* cubic SrHfO3 (space group Pm-3m): PET-OMat-S (machine-learned potential) polycrystalline P-wave velocity 6.305 km s⁻¹, polycrystalline shear wave velocity 3.646 km s⁻¹, θ$_{D}$^el 497.9 K [measured: SrHfO3 (orthorhombic perovskite, Pnma): longitudinal speed of sound = 6118 m/s (ceramic, 298 K, 91% dense, ultrasonic pulse-echo), transverse speed of sound = 3531 m/s, or 3.531 km/s (ceramic, 298 K, 91% dense, ultrasonic pulse-echo), Debye temperature = 490 K (ceramic, from elastic constants, 91% dense, ultrasonic pulse-echo)]
* FeCoPt2 (space group F-43m): EAM (force field) polycrystalline P-wave velocity 4.443 km s⁻¹, polycrystalline shear wave velocity 1.876 km s⁻¹, θ$_{D}$^el 273.6 K
* antifluorite Rb2Se (space group Fm-3m): CHGNet 0.3.0 (machine-learned potential) polycrystalline P-wave velocity 2.994 km s⁻¹, polycrystalline shear wave velocity 1.530 km s⁻¹, θ$_{D}$^el 144.2 K
* NaBr (space group Fm$\bar{3}$m, no. 225), lattice fixed to that of AgBr: MACE-MPA-0 (machine-learned potential) polycrystalline P-wave velocity 3.835 km s⁻¹, polycrystalline shear wave velocity 2.110 km s⁻¹, θ$_{D}$^el 239.3 K [measured: unstrained NaBr (Fm-3m): transverse speed of sound = 1.89 km/s (at 298 K), Debye temperature = 224.6 K (from elastic constants, ultrasonic elastic constants at low temperature); unstrained NaBr (rock salt, Fm-3m): longitudinal speed of sound = 3.355 km/s (295 K, Hill average of single-crystal elastic constants, ultrasonic pulse)]
* rock-salt InAs (space group Fm-3m): DFT-PBEsol polycrystalline P-wave velocity 3.975 km s⁻¹, polycrystalline shear wave velocity 2.019 km s⁻¹, θ$_{D}$^el 238.3 K [measured: InAs (F-43m): longitudinal speed of sound = 4.35 km/s, transverse speed of sound = 2.35 km/s, Debye temperature = 249 K (bulk value)]
* cubic Ag$_{2}$O: RPBE polycrystalline P-wave velocity 2.992 km s⁻¹, polycrystalline shear wave velocity 0.385 km s⁻¹, θ$_{D}$^el 48.47 K [measured: Debye temperature = 90 K]
* ZrC (space group Fm$\bar{3}$m, no. 225), lattice fixed to that of TaC: PET-OMAD-S (machine-learned potential) polycrystalline P-wave velocity 9.428 km s⁻¹, polycrystalline shear wave velocity 5.177 km s⁻¹, θ$_{D}$^el 773.9 K [measured: unstrained ZrC (NaCl type, Fm-3m): Debye temperature = 649 K (calorimetric)]
* rock salt GeS: DFT-r2SCAN polycrystalline P-wave velocity 5.583 km s⁻¹, polycrystalline shear wave velocity 3.450 km s⁻¹, θ$_{D}$^el 420.3 K
* NbTi (space group Pm$\bar{3}$m, no. 221): PET-OMAD-S (machine-learned potential) polycrystalline P-wave velocity 4.129 km s⁻¹, polycrystalline shear wave velocity 0.538 km s⁻¹, θ$_{D}$^el 71.57 K [measured: Ti0.5Nb0.5 (alloy, Im-3m): Debye temperature = 236 K (calorimetric, low-temperature specific heat)]
* Heusler MnCo$_{2}$Ga: PET-OMat-S (machine-learned potential) polycrystalline P-wave velocity 6.179 km s⁻¹, polycrystalline shear wave velocity 3.406 km s⁻¹, θ$_{D}$^el 500.4 K [measured: Debye temperature = 360 K (L21 full Heusler, single crystal, calorimetric, specific heat)]
* L12 Ni$_{3}$Pt (space group Pm$\bar{3}$m, no. 221): PET-OMat-S (machine-learned potential) polycrystalline P-wave velocity 5.058 km s⁻¹, polycrystalline shear wave velocity 2.645 km s⁻¹, θ$_{D}$^el 383.6 K
* NiFe$_{2}$ (space group Fm$\bar{3}$m, no. 225): PET-OMat-S (machine-learned potential) polycrystalline P-wave velocity 4.211 km s⁻¹, polycrystalline shear wave velocity 0.533 km s⁻¹, θ$_{D}$^el 76.21 K [measured: NiFe2 (alloy, Fm-3m): Debye temperature = 372.7 K (from elastic constants, from ultrasonic elastic constants at 298 K)]
* face-centered cubic Al: CHGNet 0.3.0 (machine-learned potential) polycrystalline P-wave velocity 4.840 km s⁻¹, polycrystalline shear wave velocity 1.856 km s⁻¹, θ$_{D}$^el 246.1 K [measured: longitudinal speed of sound = 6.42 km/s (approximate), transverse speed of sound = 3.04 km/s (approximate), Debye temperature = 385 K (calorimetric)]
* Hf$_{4}$Ni$_{7}$Ge$_{6}$ (space group Im$\bar{3}$m, no. 229): MACE-MPA-0 (machine-learned potential) polycrystalline P-wave velocity 4.999 km s⁻¹, polycrystalline shear wave velocity 2.762 km s⁻¹, θ$_{D}$^el 375.6 K
* BiTiO$_{3}$ (space group Pm$\bar{3}$m, no. 221): MACE-MPA-0 (machine-learned potential) polycrystalline P-wave velocity 5.733 km s⁻¹, polycrystalline shear wave velocity 2.801 km s⁻¹, θ$_{D}$^el 404.0 K
* zinc blende HgSe (space group F$\bar{4}$3m, no. 216): DFT-r2SCAN polycrystalline P-wave velocity 2.955 km s⁻¹, polycrystalline shear wave velocity 1.319 km s⁻¹, θ$_{D}$^el 143.2 K [measured: Debye temperature = 152 K (zinc blende, from elastic constants)]
* AlWCo$_{4}$ (space group F$\bar{4}$3m, no. 216): PET-OMat-S (machine-learned potential) polycrystalline P-wave velocity 5.792 km s⁻¹, polycrystalline shear wave velocity 3.037 km s⁻¹, θ$_{D}$^el 444.2 K
* spinel CdIn$_{2}$O$_{4}$: PET-MAD-S 1.6 (machine-learned potential) polycrystalline P-wave velocity 5.401 km s⁻¹, polycrystalline shear wave velocity 2.501 km s⁻¹, θ$_{D}$^el 349.1 K
* rock salt GaN: GFN1-xTB (tight binding) polycrystalline P-wave velocity 5.662 km s⁻¹, polycrystalline shear wave velocity 3.230 km s⁻¹, θ$_{D}$^el 480.4 K [measured: GaN (P63mc): longitudinal speed of sound = 7.799 km/s (single crystal, average of measured single-crystal elastic constants), transverse speed of sound = 4.444 km/s (single crystal, average of measured single-crystal elastic constants); GaN (wurtzite, P63mc): Debye temperature = 600 K]
* Cs2TaNbO6 (space group Fm-3m): MACE-MPA-0 (machine-learned potential) polycrystalline P-wave velocity 6.493 km s⁻¹, polycrystalline shear wave velocity 3.816 km s⁻¹, θ$_{D}$^el 517.1 K
* open-framework Si (Si24): SCC-DFTB (tight binding) polycrystalline P-wave velocity 8.444 km s⁻¹, polycrystalline shear wave velocity 4.835 km s⁻¹, θ$_{D}$^el 570.8 K [measured: Si (Fd-3m): longitudinal speed of sound = 8.95 km/s (298 K, isotropic average from elastic moduli), transverse speed of sound = 5.4 km/s, Debye temperature = 647 K (calorimetric, low-temperature limit, T to 0 K)]
* PdCo3 (space group Pm-3m): EAM (force field) polycrystalline P-wave velocity 5.134 km s⁻¹, polycrystalline shear wave velocity 2.474 km s⁻¹, θ$_{D}$^el 359.0 K
* cubic BaZrO$_{3}$, lattice fixed to that of SrZrO$_{3}$: MACE-MPA-0+D3(BJ) (machine-learned potential) polycrystalline P-wave velocity 7.106 km s⁻¹, polycrystalline shear wave velocity 3.955 km s⁻¹, θ$_{D}$^el 537.2 K [measured: unstrained BaZrO3 (Pm-3m): Debye temperature = 544 K (from elastic constants, ultrasonic pulse echo)]
* GaBi (space group F$\bar{4}$3m, no. 216), lattice fixed to that of GaSb: DFT-PBEsol polycrystalline P-wave velocity 3.439 km s⁻¹, polycrystalline shear wave velocity 1.644 km s⁻¹, θ$_{D}$^el 180.1 K
* CuFe$_{2}$Se$_{4}$ (space group Fd$\bar{3}$m, no. 227): SevenNet-l3i5 (machine-learned potential) polycrystalline P-wave velocity 4.313 km s⁻¹, polycrystalline shear wave velocity 1.971 km s⁻¹, θ$_{D}$^el 250.4 K
* fluorite-type CoSi$_{2}$: GFN1-xTB (tight binding) polycrystalline P-wave velocity 7.044 km s⁻¹, polycrystalline shear wave velocity 3.045 km s⁻¹, θ$_{D}$^el 428.2 K [measured: Debye temperature = 520 K (calorimetric, low-temperature specific heat)]
* cubic cesium manganese trifluoride, in the CsCdF₃ lattice: PET-OMat-S (machine-learned potential) polycrystalline P-wave velocity 3.752 km s⁻¹, polycrystalline shear wave velocity 2.179 km s⁻¹, θ$_{D}$^el 269.8 K
* NbCo$_{3}$ (space group Pm$\bar{3}$m, no. 221), lattice fixed to that of NbRu$_{3}$: MACE-MPA-0 (machine-learned potential) polycrystalline P-wave velocity 3.876 km s⁻¹, polycrystalline shear wave velocity 2.357 km s⁻¹, θ$_{D}$^el 313.9 K
* BaSrRu2O6 (space group Fm-3m): MACE-MPA-0 (machine-learned potential) polycrystalline P-wave velocity 6.075 km s⁻¹, polycrystalline shear wave velocity 3.023 km s⁻¹, θ$_{D}$^el 429.3 K
* β-HgS (space group F$\bar{4}$3m, no. 216): DFT (LDA) polycrystalline P-wave velocity 3.357 km s⁻¹, polycrystalline shear wave velocity 1.425 km s⁻¹, θ$_{D}$^el 164.7 K [measured: HgS (cinnabar, P3121): longitudinal speed of sound = 2.4 km/s, transverse speed of sound = 1.27 km/s; HgS (phase not stated): Debye temperature = 152 K (calorimetric, extrapolated to 0 K)]
* fcc Pt: PET-OMat-S (machine-learned potential) polycrystalline P-wave velocity 3.879 km s⁻¹, polycrystalline shear wave velocity 1.491 km s⁻¹, θ$_{D}$^el 201.3 K [measured: longitudinal speed of sound = 3.96 km/s (298 K), transverse speed of sound = 1690 m/s (fcc), Debye temperature = 240 K (calorimetric, low-temperature limit)]
* Ni (space group Fm-3m): EAM (force field) polycrystalline P-wave velocity 5.729 km s⁻¹, polycrystalline shear wave velocity 3.092 km s⁻¹, θ$_{D}$^el 463.4 K [measured: longitudinal speed of sound = 5.63 km/s (293 K, isotropic solid), transverse speed of sound = 3 km/s (isotropic), Debye temperature = 450 K (face-centered cubic, calorimetric, low-temperature specific heat)]